DFT results

compound; symmetry; case; functional; remark; result; observed
B2 RhGa; -; -; DFT (LDA); -; "electronic density of states near the Fermi level (within about 0.2 eV) 0.394 states/eV per atom; mean Fermi velocity ⟨v_F⟩ 4.720 10⁵ m/s"; -
AlGa3Se2S2; Pm; -; PET-OMat-S+D3(BJ) (machine-learned potential); -; "modulus of rigidity (Hill average) 19.97 GPa; Young's modulus (Voigt–Reuss–Hill average) 49.54 GPa; max. Γ phonon freq. (computed cell) 414.1 cm⁻¹; mixing energy relative to Ga2SeS and Al2SeS in the P2/m structure -10.74 meV atom⁻¹; Hill-averaged Poisson ratio 0.240"; -
Sc2BiGaO; P4/mmm; -; DFT-r2SCAN; -; atomic volume 20 Å3/atom; -
PtBiS; P213; -; DFT-PBEsol; -; formation enthalpy -0.3 eV atom⁻¹; -
Al2TiO5; Cmcm; on the lattice of Sc2TiO5; HISS; -; theoretical lowest direct band-gap energy E_dir 5.279 eV; -
Cs2MoOI5; I4mm; -; DFT-HSE06; not the ground state; formation enthalpy -1.2 eV atom⁻¹; -
K2GaH5; P4/mmm; -; DFT-r2SCAN; -; hole effective mass (harmonic mean over directions) 0.760 m0; -
SrNiSi2; R3m; -; WC; -; atomic volume 19 Å3/atom; -
Mg3HgTe4; P-43m; under 2 GPa; DFT-r2SCAN; -; "lattice parameter a 6.387 angstrom; calculated density 4.995 g cm⁻³; mean NN distance 2.758 angstrom; shortest Mg–neighbor distance in the first coordination shell 2.749 angstrom; longest Mg–X distance (X = first-shell neighbor) 2.749 angstrom; dilatation ΔV/V -4.601 %"; -
InIBr2; Cm; -; MACE-MPA-0+D3(BJ) (machine-learned potential); -; compression modulus 10 GPa; -
KAgHfF6; P312; -; DFT-r2SCAN; -; theoretical lowest direct band-gap energy E_dir 3.838 eV; -
AlAsO4 (aluminium arsenate); Cmmm; -; DFT-PBEsol; -; atomic volume 9 Å3/atom; AlAsO4 (P3121): volume = 13.68 Å³/atom (diffraction)
ZrTiN2O; C2/m; -; DFT-HSE06; -; atomic volume 12 Å3/atom; -
CdSnSe2; P4/mmm; lattice fixed to that of CdHgSe2; HSEsol; -; theoretical E_g 0.0 eV; -
SiO2; Ibam; -; DFT-PBEsol; -; formation enthalpy -2.8 eV atom⁻¹; SiO2 (phase not stated): formation enthalpy = -910.7 kJ/mol (298 K)
Cd4Mg2Se5Te; Cm; -; DFT (LDA); doubtful: it includes the strain energy of another functional's geometry; formation enthalpy -0.7 eV atom⁻¹; -
HfTi2InB; P4/mmm; -; AM05; -; lowest ω_opt(Γ) (< 0 if imaginary) 109.3 cm⁻¹; -
Sn7Pb; P-43m; -; DFT-HSE06; -; theoretical E_g 0.0 eV; -
Li2PdGa; F-43m; -; DFT-HSE06; -; theoretical E_g 0.0 eV; -
TaNbPt4Al6; I4/mmm; -; DFT-r2SCAN; -; "calculated density 11.03 g cm⁻³; mean NN distance 2.601 angstrom; lattice parameter a 4.043 angstrom; unit-cell parameter c 22.39 angstrom; Pt-site bond length averaged over the 8 nearest neighbours 2.692 angstrom"; -
CaCdH2O2F2; Pm; -; AFQMC; -; energy of cohesion 4.111 eV atom⁻¹; -
CsCl-type quicklime; -; -; MACE-MPA-0+D3(BJ) (machine-learned potential); -; atomic volume 12 Å3/atom; CaO (Fm-3m): volume = 13.92 Å³/atom (300 K, diffraction)
Ag2BaSrSb2; P-4m2; -; DFT-HSE06; -; atomic volume 34 Å3/atom; -
GdAgO; P4/nmm; -; MACE-MPA-0 (machine-learned potential); without LO-TO splitting; highest phonon wavenumber at q = 0 (without LO–TO splitting) 483 cm⁻¹; -
ScRh2Cu; P4/mmm; -; r²SCAN+rVV10; -; "electronic density of states near the Fermi level (within about 0.2 eV) 1.165 states/eV per atom; mean Fermi velocity ⟨v_F⟩ 2.928 10⁵ m/s"; -
Mg4PdAl; I422; -; HSE12s+SOC; -; electronic density of states near the Fermi level (within about 0.2 eV) 0.286 states/eV per atom; -
Sr4ZnIn; P4/mmm; uniaxially strained by -2.4% along [001]; DFT-HSE06; -; "electronic density of states near the Fermi level (within about 0.2 eV) 0.654 states/eV per atom; E_strain 1.405 meV atom⁻¹; uniaxial stress (tension positive) -0.498 GPa"; -
silicon-III; -; under 2 GPa; DFT-PBEsol; without LO-TO splitting; highest phonon wavenumber at q = 0 (without LO–TO splitting) 482 cm⁻¹; Si (Fd-3m) at ambient pressure: highest zone-centre phonon = 520 cm⁻¹ (Raman scattering)
LaLuCo2Si2; Imma; -; PET-OMat-S (machine-learned potential); doubtful: it relaxed to a cell whose proportions differ from the given one's by over 8%; atomic volume 18 Å3/atom; -
GaBNAs; P-6m2; under biaxial strain of -1% in the (0001) plane; HSE06+D3; -; "theoretical lowest direct band-gap energy E_dir 0.670 eV; E_strain 5.892 meV atom⁻¹; direction-averaged in-plane stress σ_ip (positive for tension) -5.659 GPa"; -
Cd2HfO4; C2/m; under biaxial strain of +1.5% in the (001) plane; PET-MAD-S 1.6 (machine-learned potential); -; atomic volume 14 Å3/atom; -
K5PS; P4/mmm; -; evGW@r²SCAN; -; theoretical lowest direct band-gap energy E_dir 1.947 eV; -